Task: estimate the PBEsol result for monoclinic ZnGeN2 (P21/c).
Answer: average volume per atom 11.9 Å³ per atom
When ZnGeN2 (Pna21) is measured, the volume is 11.40 Å³/atom (diffraction).

Q: What does PBE give for Ni substituting for Co in cubic Fe7Co intermetallic (Im-3m) (1/4 substitution)?
A: The substitution energy E_sub is 0.24 eV.

Task: estimate the PBEsol result for monoclinic Al6AsP2Sb3 (Cm).
Answer: conduction-band effective mass 0.12 m_e

Q: What does LDA give for H substituting for O (site 3 of 6) in orthorhombic tantalum niobium oxide (Ta3NbO10) (Amm2) (1/20 substitution) (remark: doubtful: it includes the strain energy of another functional's geometry)?
A: The substitution energy E_sub is 4.93 eV.

Task: estimate the PBEsol result for Sn substituting for Ti in rhombohedral hafnium titanium nitride (Hf3Ti2N5) (R-3m) (doped with 16.7% tin).
Answer: lattice constant a 3.129 Å, lattice parameter c 38.17 Å, average distance from the dopant site to its 6 nearest neighbors 2.185 Å and volume change per atom 2.266 %

Q: What does PBEsol give for a (10-10)-oriented surface of rhombohedral CoAl intermetallic (R-3m) (6.2 Å thick film)?
A: The electronic density of states near the Fermi level (within about 0.2 eV) is 0.990 states/eV per atom, the DOS spin polarization near EF is -30.48 % and the max. atomic spin moment ms is 1.008 Bohr magnetons.

Task: estimate the PET-OMat-S (machine-learned potential) result for cubic MoSi3C4 (P-43m) (remark: not the ground state).
Answer: E_f 0.17 eV per atom

Q: What does PBE give for monoclinic tungsten molybdenum silicide (WMoSi4) (C2/m)?
A: The lattice constant a is 8.512 Å, the b-axis lattice constant is 3.226 Å, the lattice parameter c is 6.451 Å, the theoretical density is 7.943 g/cm3, the average nearest-neighbor distance ⟨dNN⟩ is 2.611 Å and the lattice parameter β (conventional cell) is 112.3 °.

Task: estimate the PBEsol result for trigonal magnesium zinc cadmium telluride (Mg3Zn2CdTe6) (P31m).
Answer: theoretical density 4.734 g/cm3, average nearest-neighbor distance ⟨dNN⟩ 2.696 Å, lattice constant a 7.724 Å, lattice parameter c 7.344 Å, average distance from Zn to its 4 nearest neighbors 2.652 Å and average distance from Cd to its 4 nearest neighbors 2.836 Å

Task: estimate the PBEsol result for monoclinic In4PAs3 (Pm).
Answer: bulk modulus 58 GPa

Q: What does PBE0@PBE give for P substituting for N (site 5 of 6) in trigonal indium gallium aluminum nitride (InGa4AlN6) (P3m1) (1/24 substitution)?
A: The calculated max. energy gap near EF is 2.438 eV and the calculated ε(lowest unoccupied) − ε(highest occupied) is 2.438 eV.

Task: estimate the LDA result for the (001) surface of Co3Se4 (C2/m) (5.3 Å film).
Answer: work function 5.02 eV

Task: estimate the PBE result for the monoclinic Pb3S2Se (100) surface (C2/m) (6.4 Å thick film).
Answer: IP 4.40 eV

Task: estimate the PBE+D3(BJ) result for a thin (11-20)-oriented layer of Sr2NF (~8 Å slab cut parallel to the {110} planes of the cubic parent structure).
Answer: E_vac − E_CBM 1.61 eV

Task: estimate the LDA result for tetragonal BaScO2F (P4/mmm).
Answer: bulk modulus 142 GPa

Q: What does PBEsol give for monoclinic GeSiO4 (P21/c)?
A: The static relative permittivity is 12.6.

Task: estimate the PBE+D3 result for the trigonal Zn4S3Se (11-20) surface (P3m1) (9.5 Å thick film).
Answer: IP 5.88 eV

Q: What does r2SCAN give for Cd substituting for Bi (site 1 of 2) in rhombohedral scandium bismuth aluminum oxide (ScBi2AlO6) (R3) (doped with 25% cadmium)?
A: The total spin magnetic moment of the cell is 1 Bohr magnetons and the max. atomic spin moment ms is 0.206 Bohr magnetons.

Task: estimate the r2SCAN result for Co substituting for Fe in ε-FeSi (doped with 12.5% cobalt).
Answer: lattice constant a 4.431 Å, average distance from the dopant site to its 13 nearest neighbors 2.535 Å and volume change per atom 1.792 %

Task: estimate the PBEsol result for the (101) surface of RhPb2 (I4/mcm) (8.9 Å film).
Answer: work function 4.07 eV

Q: What does HSE06@PBE give for the monoclinic ZrO2 (001) surface (P21/c) (10.3 Å thick film)?
A: The E_vac − E_CBM is 2.79 eV.
As measured, ZrO2 (phase not stated) has an electron affinity of 2.07 eV.

Q: What does RPBE give for the CsCl-type MgSc (110) surface (10.1 Å thick film)?
A: The DOS at the Fermi level is 1.694 states/eV per atom.

Task: estimate the PBE result for a neutral Ti-site vacancy (site 1 of 2) in tetragonal hafnium zirconium titanium nitride (HfZrTi2N4) (I-4m2) (cell size N_atoms = 32).
Answer: avg. 1NN radial relaxation around the defect (+ outward, − inward) 0.095 Å and max. displacement of host atoms 0.102 Å

Q: What does PBEsol give for L11 NiCu?
A: The electronic density of states near the Fermi level (within about 0.2 eV) is 0.854 states/eV per atom and the average electron speed at the Fermi level is 3.478 10⁵ m/s.

Q: What does HSE03 give for an atomically thin sheet of hexagonal BAs (P63/mmc) (1L nanosheet)?
A: The calculated band gap Eg is 1.07 eV.
When bulk BAs (zincblende, F-43m) is measured, the band gap is 1.82 eV.

Task: estimate the MACE-MPA-0 (machine-learned potential) result for monoclinic HfZrO2STe (P21).
Answer: average volume per atom 16.8 Å³ per atom

Task: estimate the r2SCAN+D3(BJ) result for the (100) surface of SiC (C2/m) (14.9 Å film).
Answer: E_vac − E_CBM 3.50 eV
Measurements on SiC (4H, P63mc) find an electron affinity of 3.7 eV (approximate).

Q: What does PBE give for the FeB-type TiSi (001) surface (Pnma) (10.0 Å thick film)?
A: The work function is 4.08 eV.

Q: What does LDA give for As substituting for S in orthorhombic Mg3SSeTe (Imm2) (1/5 substitution)?
A: The total spin magnetic moment of the cell is 0.999 Bohr magnetons and the max. atomic spin moment ms is 0.240 Bohr magnetons.

Q: What does r2SCAN give for the tetragonal Hf3C2N (110) surface (I4/mmm) (9.1 Å thick film) (remark: doubtful)?
A: The work function is 3.19 eV.

Task: estimate the PBEsol result for a (001)-oriented surface of clinocervantite (SbO2) (11.8 Å thick film).
Answer: work function 5.33 eV

Q: What does PBE give for a thin (11-20)-oriented layer of cadmium sulfide (CdS) (thickness ≈ 8 Å, Te substituted for the outermost S)?
A: The IP is 5.68 eV.